When rhombohedral GaInSe<sub>3</sub> (No. 155) is calculated with MACE-MPA-0 (machine-learned potential), the B<sub>0</sub> is 59 GPa. Experimentally, NiTi (Pm-3m) has a bulk modulus of 140 GPa (B2). We ran DFT-PBE on B2 NiTi (No. 221) and found that its B<sub>0</sub> is 158 GPa. In the lab, Ni (Fm-3m) shows a bulk modulus of 187.6 GPa (0 K). We ran SevenNet-l3i5 (machine-learned potential) on Ni (Fm-3m) and found that its B<sub>0</sub> is 217 GPa. Experiment gives HgTe (F-43m) a bulk modulus of 42.3 GPa. We ran PET-OMAD-S (machine-learned potential) on rock-salt HgTe (No. 225) and found that its B<sub>0</sub> is 48 GPa. We ran PET-OMAD-S (machine-learned potential) on monoclinic BGaIn<sub>4</sub>P<sub>6</sub> (No. 8) and found that its B<sub>0</sub> is 74 GPa. We ran EAM (force field) on MoCu2Al (F-43m) and found that its B<sub>0</sub> is 103 GPa. We ran MACE-MPA-0+D3(BJ) (machine-learned potential) on Cd2SnGeO6 (R3) and found that its B<sub>0</sub> is 163 GPa. We ran MACE-MPA-0+D3(BJ) (machine-learned potential) on Ga2Al3P2As3 (R3m) and found that its B<sub>0</sub> is 87 GPa. We ran MACE-MPA-0 (machine-learned potential) on trigonal Cd<sub>2</sub>S<sub>3</sub>Zn (No. 156) and found that its B<sub>0</sub> is 54 GPa. We ran DFT-PBEsol on tetragonal I<sub>2</sub>Li<sub>4</sub>Se<sub>2</sub>Sr (No. 123) and found that its B<sub>0</sub> is 24 GPa. When Ti3Co3Ge2Si (P-62m) is calculated with MACE-MPA-0 (machine-learned potential), the B<sub>0</sub> is 182 GPa. Experimentally, CSi (P63mc) has a bulk modulus of 220 GPa (4H, 300 K). When 4H-CSi is calculated with DFT-PBEsol, the B<sub>0</sub> is 222 GPa. We ran DFT-PBE on trigonal Cd<sub>2</sub>HgS<sub>2</sub>Se (No. 156) and found that its B<sub>0</sub> is 49 GPa. We ran PET-OMat-S (machine-learned potential) on Ga2Al3SbAs4 (I-4m2) and found that its B<sub>0</sub> is 60 GPa. We ran MACE-MPA-0 (machine-learned potential) on Cd4SSeTe2 (R3m, #160) and found that its B<sub>0</sub> is 38 GPa. Experimentally, Ti (P63/mmc) has a bulk modulus of 108 GPa (polycrystal, 293 K). When alpha-Ti (P63/mmc) is calculated with DFT-PBEsol, the B<sub>0</sub> is 119 GPa. We ran EAM (force field) on tetragonal CoNi<sub>9</sub>Pt<sub>2</sub> (No. 123) and found that its B<sub>0</sub> is 200 GPa. When LaAgBiSb (P4/nmm) is calculated with MACE-MPA-0 (machine-learned potential), the B<sub>0</sub> is 60 GPa. In the lab, MgO3Si (Ca-poor pyroxene) shows a bulk modulus of 108 GPa (adiabatic). When monoclinic MgO<sub>3</sub>Si (No. 8) is calculated with DFT-PBEsol, the B<sub>0</sub> is 84 GPa. We ran DFT-PBEsol on MgZnSe2 (R-3m) (remark: doubtful: the cell is unstable against strain in DFT) and found that its B<sub>0</sub> is 68 GPa. We ran SevenNet-0 (machine-learned potential) on monoclinic AsNbP (No. 8) and found that its B<sub>0</sub> is 119 GPa. We ran DFT-PBEsol on rhombohedral AgAl (No. 166) and found that its B<sub>0</sub> is 104 GPa. When TeY (Fm-3m) is measured, the bulk modulus is 67 GPa (powder, high-pressure energy-dispersive XRD). When rock-salt TeY is calculated with DFT-PBE, the B<sub>0</sub> is 62 GPa. When HfTi2CN2 (P-3m1) is calculated with PET-OMat-S (machine-learned potential), the B<sub>0</sub> is 247 GPa.